Computed values

DFT-r2SCAN run on SnTiSe4 in P2/m, nanosheet, 4 layers finished: D(E) averaged from about 0.2 eV below to about 0.2 eV above E_F = 0.273 states/eV per atom
DFT-PBE run on Fe2KAs2(101) surface in I4/mmm, 7.1 Å film finished: D(E) averaged from about 0.2 eV below to about 0.2 eV above E_F = 0.736 states/eV per atom, spin polarization ratio near the Fermi energy = -51.57 %, maximum local spin moment = 2.199 μ_B
DFT-PBEsol run on Ni3Pt(100) surface in C2/m, 12.7 Å film finished: electron work function = 5.28 eV
HSE06@PBE run on Sn2SiGeC4 in P-4m2, neutral germanium antisite on the silicon site (Ge_Si), 32-atom cell finished: calculated largest gap near E_F = 2.039 eV, calculated energy of the lowest unoccupied state relative to the highest occupied state = 2.039 eV
DFT-PBE run on ordered In0.5Al0.5N in R3m finished: V/N = 13.3 A^3/atom
DFT-PBEsol run on AlGa2Li3O6 in C2/m finished: a-axis lattice constant = 4.989 Å, b lattice parameter = 8.640 Å, cell parameter along the c axis = 5.067 Å, calculated density = 4.560 g/cm^3, mean NN distance = 1.985 Å, interaxial angle β in the conventional cell = 109.2 °
DFT-PBEsol run on alpha-Nb2C in Pnma, neutral boron at an interstitial site (B_i), 24-atom cell finished: maximum host-atom displacement Δr_max = 0.077 Å
DFT (LDA) run on rhombohedral Sb2Se3 (remark: doubtful: it includes the strain energy of another functional's geometry) finished: ΔH_f = -0.25 eV per atom; vs expt.: Sb2Se3 (Pnma): formation enthalpy -128.7 kJ/mol (298.15 K, weighted average of two determinations, calorimetry)
DFT-PBE run on brookite TiO2(010) surface, 4.6 Å film finished: E_vac − E_VBM = 8.20 eV; vs expt.: TiO2 (phase not stated): ionisation energy 7.3 eV
revPBE run on ordered Sn0.75Ge0.25S, nanosheet finished: mixing energy relative to isostructural GeS and SnS sheets = 3.093 meV atom⁻¹
PBEsol+D3(BJ) run on BiCaS2F in P4/nmm finished: calculated min. direct gap = 0.693 eV
DFT (LDA) run on Sn2Ir(110) surface in Fm-3m, 11.2 Å film (remark: doubtful: it includes the strain energy of another functional's geometry) finished: surface energy γ = 1.19 J/m2
DFT-PBE run on Ag5Cu2Al5 in P3m1 finished: D(E) averaged from about 0.4 eV below to about 0.4 eV above E_F = 0.354 states/eV per atom
optB88-vdW run on ordered NiGe0.25Si0.75 in Pm finished: D(E) averaged from about 0.4 eV below to about 0.4 eV above E_F = 0.302 states/eV per atom
DFT-PBEsol run on GaP(110) surface, 5.8 Å film finished: E_vac − E_VBM = 5.38 eV; vs expt.: ionisation energy 5.95 eV ((110) face)
DFT-r2SCAN run on Nb2CrCo3 in P63/mmc, Zn substituting for Cr, 25% Zn finished: D(E) averaged from about 0.4 eV below to about 0.4 eV above E_F = 1.126 states/eV per atom
DFT-PBEsol run on Pt3TeSSe4 in Cm, neutral sulfur antisite on the selenium site (S_Se) (site 4 of 4), 27-atom cell (remark: doubtful) finished: D(E) averaged from about 0.4 eV below to about 0.4 eV above E_F = 0.270 states/eV per atom
DFT-PBEsol run on Ti2GeSiO8 in C2 finished: bulk modulus = 19 GPa
rev-vdW-DF2 run on GaIn3Se2S2 in R3m, neutral sulfur antisite on the gallium site (S_Ga), under +2.4% of biaxial strain in the (0001) plane (on the ordered crystal's own axes), 32-atom cell, from the pure elements finished: formation energy = 1.79 eV
PET-OMat-S (machine-learned potential) run on Na2NBr in P-6m2, neutral vacancy on the sodium sublattice (V_Na) (next to 6 Br), 32-atom cell, from the pure elements finished: formation energy = 0.61 eV
PBEsol+D3(BJ) run on Ga6PAs3Sb2 in P1, neutral gallium antisite on the arsenic site (Ga_As) (site 3 of 3), 24-atom cell, from the pure elements (remark: doubtful) finished: formation energy = 1.25 eV
DFT-PBE run on NbWMo2 in Cmm2, neutral Mo vacancy (14-fold site), 36-atom cell, from the pure elements finished: formation energy = 3.61 eV
DFT (LDA) run on Mg2SnSiN4 in I-4, Ga substituting for Mg (site 1 of 2), 1 in 8 (remark: doubtful: it includes the strain energy of another functional's geometry) finished: substitutional energy = 2.20 eV
rev-vdW-DF2 run on ordered Sn0.25Ge0.75Se in Pm, neutral vacancy on the selenium sublattice (V_Se) (site 4 of 4), 32-atom cell, from the pure elements finished: formation energy = 2.23 eV